Calculated properties

With DFT-PBEsol, we obtain for rhombohedral TaAgO3 (space group R-3c, rhombohedral) an elastic-constant Debye temperature T_D of 404.7 K.
With DFT-PBEsol, we obtain for fergusonite NbLaO4 (space group C2/c, monoclinic) an elastic-constant Debye temperature T_D of 420.9 K.
When In (I4/mmm) at ambient pressure is measured, the Debye temperature is 109 K (0 K, calorimetric). With DFT-PBEsol, we obtain for face-centered tetragonal In (under 2 GPa) an elastic-constant Debye temperature T_D of 120.4 K.
With DFT-PBEsol, we obtain for NiRhAl2 (space group P4/mmm) an elastic-constant Debye temperature T_D of 495.3 K.
Calculations on tetragonal AlGa2Sb3 (space group I-4m2, tetragonal) with DFT-PBEsol yield an elastic-constant Debye temperature T_D of 263.2 K.
Calculations on NiCuAl2 (space group P4/mmm) with DFT-r2SCAN yield an elastic-constant Debye temperature T_D of 513.2 K.
Calculations on CsCl-type AlRu with PW91 yield an elastic-constant Debye temperature T_D of 510.3 K.
With DFT (LDA), we obtain for CsCl-type CdSc an elastic-constant Debye temperature T_D of 295.9 K.
Calculations on cubic Sr4Se3O (space group Pm-3m, cubic) with DFT-PBEsol yield an elastic-constant Debye temperature T_D of 292.1 K.
In experiments on PdTe2 (layered transition metal dichalcogenide, P-3m1) at ambient pressure, the Debye temperature is 212 K (single crystal, calorimetric, relaxation calorimetry). With DFT-PBEsol, we obtain for 1T-PdTe2 (under 0.5 GPa) an elastic-constant Debye temperature T_D of 226.1 K.
With DFT-PBEsol, we obtain for tetragonal Al2RhIr (space group P4/mmm, tetragonal) (superlattice with a 1 + 1 repeat) an elastic-constant Debye temperature T_D of 436.8 K.
With DFT-PBEsol, we obtain for Mg3P2 (space group P-3m1) an elastic-constant Debye temperature T_D of 446.4 K.
Calculations on tetragonal AlIr2Ta (space group P4/mmm, tetragonal) with DFT-PBEsol yield an elastic-constant Debye temperature T_D of 395.6 K.
Calculations on trigonal AlBAs2 (space group P3m1, trigonal) with DFT-PBEsol yield an elastic-constant Debye temperature T_D of 467.4 K.
As measured, Zr (P63/mmc) at ambient pressure has a Debye temperature of 290 K (compiled low-temperature limit). Calculations on alpha-Zr (space group P6_3/mmc, hexagonal) (under 4.5 GPa) with DFT-PBEsol yield an elastic-constant Debye temperature T_D of 244.3 K.
Experiment gives unstrained InN (P63mc) a Debye temperature of 660 K (298 K). Calculations on hexagonal InN (+1.2% biaxial strain parallel to (0001)) with DFT-PBEsol yield an elastic-constant Debye temperature T_D of 375.5 K.
When Pd (Fm-3m) is measured, the Debye temperature is 275 K. Calculations on fcc Pd with BLYP yield an elastic-constant Debye temperature T_D of 212.5 K.
With DFT-PBEsol, we obtain for wurtzite SiGe (space group P63mc) an elastic-constant Debye temperature T_D of 453.7 K.
With DFT-PBEsol, we obtain for tetragonal ordered Mg0.5Zn0.5Te (space group P-4m2, tetragonal) (-4.5% biaxial strain parallel to (001)) an elastic-constant Debye temperature T_D of 183.3 K.
With vdW-DF-cx, we obtain for cubic Li4H3I (space group Pm-3m, cubic) an elastic-constant Debye temperature T_D of 396.0 K.
With DFT-PBEsol, we obtain for monoclinic ordered Cd0.25Zn0.75O (space group Cm, monoclinic) an elastic-constant Debye temperature T_D of 322.5 K.
With DFT-PBEsol, we obtain for tetragonal Ru2TaTi (space group P4/mmm, tetragonal) an elastic-constant Debye temperature T_D of 348.9 K.
Experiment gives LaS (Fm-3m) a Debye temperature of 276 K (calorimetric, low-temperature specific heat). With PBEsol+D3(BJ), we obtain for rock-salt LaS (space group Fm-3m) an elastic-constant Debye temperature T_D of 322.5 K.
When BN (P63mc) is measured, the Debye temperature is 1460 K (w-BN (wurtzite)). With DFT-PBEsol, we obtain for w-BN (space group P6_3mc, hexagonal) an elastic-constant Debye temperature T_D of 1905 K.
With DFT-PBEsol, we obtain for rhombohedral MgGeO2 (space group R-3m, rhombohedral) an elastic-constant Debye temperature T_D of 540.9 K.
Calculations on rhombohedral AlBN2 (space group R3m, rhombohedral) with DFT-PBEsol yield an elastic-constant Debye temperature T_D of 1079 K.
Calculations on B2 ScCu with DFT-r2SCAN yield an elastic-constant Debye temperature T_D of 368.3 K.
With DFT-PBEsol, we obtain for tetragonal W2Ta (space group I4/mmm, tetragonal) an elastic-constant Debye temperature T_D of 345.6 K.
With DFT-PBEsol, we obtain for trigonal RuHfN (space group P3m1, trigonal) an elastic-constant Debye temperature T_D of 331.3 K.
Calculations on trigonal TiHfCN (space group P3m1, trigonal) with DFT-r2SCAN yield an elastic-constant Debye temperature T_D of 586.0 K.
Experiment gives MgO (periclase, Fm-3m) a Debye temperature of 946 K (single crystal). Calculations on wurtzite MgO with DFT-PBEsol yield an elastic-constant Debye temperature T_D of 559.0 K.
With DFT-r2SCAN, we obtain for TaW2MoC4 (space group Pmm2) an elastic-constant Debye temperature T_D of 629.9 K.